DFT results

* FeCo2 [No. 187], biaxially strained by +2.4% in the (0001) plane: DFT (PBEsol) (remark: doubtful) lattice constant c 12.02 Å, longest distance from Co to its first shell of neighbours 2.501 Å, strain normal to the (0001) plane -0.026 %
* Sc2FeO3S [No. 187]: DFT (PBEsol) (remark: doubtful) lattice constant c 10.48 Å
* Sr2HfRuO6 [No. 87], uniaxial [100] strain of +1.6%: DFT (PBEsol) lattice constant c 8.018 Å, density 7.167 g/cm³, mean distance to the nearest neighbour 2.112 Å, shortest distance from Hf to its first shell of neighbours 2.039 Å, longest distance from Hf to its first shell of neighbours 2.053 Å, mean transverse strain -0.452 %
* RbN2 [I4/mmm], +1.5% biaxial strain in the (100) plane: DFT (PBEsol) lattice constant c 6.938 Å, density 2.971 g/cm³, mean distance to the nearest neighbour 1.744 Å, shortest distance from N to its first shell of neighbours 1.175 Å, longest distance from N to its first shell of neighbours 1.175 Å, strain normal to the (100) plane -1.799 %
* Ge5Si9 [R3m], -0.5% biaxial strain in the (10-10) plane: DFT (PBEsol) lattice constant c 66.42 Å, density 3.518 g/cm³, mean distance to the nearest neighbour 2.365 Å, shortest distance from Ge to its first shell of neighbours 2.382 Å, longest distance from Ge to its first shell of neighbours 2.439 Å, strain normal to the (10-10) plane 0.275 %
* LuIn2Ga [No. 123], uniaxial [100] strain of -0.8%: DFT (PBEsol) lattice constant c 4.498 Å, density 9.219 g/cm³, mean distance to the nearest neighbour 3.082 Å, shortest distance from In to its first shell of neighbours 3.082 Å, longest distance from In to its first shell of neighbours 3.140 Å, mean transverse strain 0.264 %
* Sr2NbTiO6 [P4/mmm], +1.5% biaxial strain in the (100) plane: DFT (LDA) lattice constant c 7.969 Å, density 5.511 g/cm³, mean distance to the nearest neighbour 2.115 Å, shortest distance from O to its first shell of neighbours 1.952 Å, longest distance from O to its first shell of neighbours 2.005 Å, strain normal to the (100) plane -0.719 %
* BiCoS3 [No. 99]: DFT (PBEsol) (remark: doubtful) lattice constant c 5.878 Å
* SnGe3 [No. 115], biaxially strained by -1% in the (100) plane: DFT (PBE) lattice constant c 5.952 Å, density 5.266 g/cm³, mean distance to the nearest neighbour 2.552 Å, shortest distance from Sn to its first shell of neighbours 2.641 Å, longest distance from Sn to its first shell of neighbours 2.649 Å, strain normal to the (100) plane 0.543 %
* Cu2Sb3Sn [No. 38], at 1.5 GPa: DFT (r2SCAN) lattice constant c 15.84 Å, mean distance to the nearest neighbour 2.673 Å
* MgMn5S3Se3 [P3m1], -1.5% biaxial strain in the (10-10) plane: DFT (PBE) lattice constant c 19.63 Å, density 3.643 g/cm³, mean distance to the nearest neighbour 2.470 Å, shortest distance from Mn to its first shell of neighbours 2.399 Å, longest distance from Mn to its first shell of neighbours 2.574 Å, strain normal to the (10-10) plane 1.731 %
* SrMg2CO [No. 156], biaxially strained by -0.8% in the (10-10) plane: DFT (PBEsol) lattice constant c 6.354 Å, density 3.563 g/cm³, mean distance to the nearest neighbour 2.306 Å, shortest distance from Mg to its first shell of neighbours 2.216 Å, longest distance from Mg to its first shell of neighbours 2.243 Å, strain normal to the (10-10) plane 0.509 %
* MnTe [No. 194]: DFT (PBEsol) (remark: doubtful) lattice constant c 6.240 Å, longest distance from Mn to its first shell of neighbours 3.120 Å; vs experimental value: a = 4.13, c = 6.672 Å (α, NiAs type, 175 K)
* Li2Sr6SbAsO12 [No. 148], biaxially strained by -1.6% in the (11-20) plane: DFT (r2SCAN) lattice constant c 10.89 Å, density 5.285 g/cm³, mean distance to the nearest neighbour 2.080 Å, shortest distance from As to its first shell of neighbours 1.861 Å, longest distance from As to its first shell of neighbours 1.871 Å, strain normal to the (11-20) plane 1.012 %
* Na2PtO6 [No. 148]: DFT (PBE) (remark: doubtful) lattice constant c 9.855 Å
* WMoO6 [No. 4], uniaxial [010] strain of -3%: DFT (PBEsol) (remark: doubtful) lattice constant c 7.542 Å, shortest distance from W to its first shell of neighbours 1.766 Å, longest distance from W to its first shell of neighbours 2.153 Å
* ZrVC2 [No. 166]: DFT (PBE) (remark: doubtful) lattice constant c 15.33 Å
* Si2Al3 [No. 71]: DFT (PBEsol) (remark: doubtful) lattice constant c 13.47 Å
* Ti2InC MAX phase, uniaxial [11-20] strain of +2.25%: DFT (PBEsol) lattice constant c 13.97 Å, density 6.210 g/cm³, mean distance to the nearest neighbour 2.325 Å, shortest distance from Ti to its first shell of neighbours 2.100 Å, longest distance from Ti to its first shell of neighbours 2.127 Å, mean transverse strain -0.422 %; vs experimental value: unstrained Ti2InC (211 MAX phase, hexagonal, P63/mmc): a = 3.133, c = 14.1 Å (powder, 300 K, synchrotron XRD); unstrained Ti2InC (P63/mmc): density 6.19 g/cm³ (X-ray diffraction)
* NaBa3BiO6 [No. 167], uniaxial [1-100] strain of +2%: DFT (LDA) lattice constant c 11.96 Å, density 6.633 g/cm³, mean distance to the nearest neighbour 2.284 Å, shortest distance from Na to its first shell of neighbours 2.441 Å, longest distance from Na to its first shell of neighbours 2.473 Å, mean transverse strain -0.563 %
* L10 NiCu [P4/mmm], +3% biaxial strain in the (100) plane: DFT (PBE) lattice constant c 3.715 Å, density 8.641 g/cm³, mean distance to the nearest neighbour 2.452 Å, shortest distance from Ni to its first shell of neighbours 2.452 Å, longest distance from Ni to its first shell of neighbours 2.579 Å
* Pb2HgSn2Te5 [P4mm], -1% biaxial strain in the (001) plane: DFT (r2SCAN) lattice constant c 16.08 Å, density 7.938 g/cm³, mean distance to the nearest neighbour 3.084 Å, shortest distance from Hg to its first shell of neighbours 2.866 Å, longest distance from Hg to its first shell of neighbours 3.156 Å, strain normal to the (001) plane 0.141 %
* GeC [R-3m], at 3 GPa: PBE+D3(BJ) (remark: doubtful) lattice constant c 19.10 Å
* Ge4Se3Te [No. 6], biaxially strained by -2% in the (001) plane: r²SCAN+rVV10 (remark: doubtful: two programs disagree under rev-vdW-DF2) lattice constant c 11.23 Å, longest distance from Ge to its first shell of neighbours 2.782 Å, strain normal to the (001) plane 0.819 %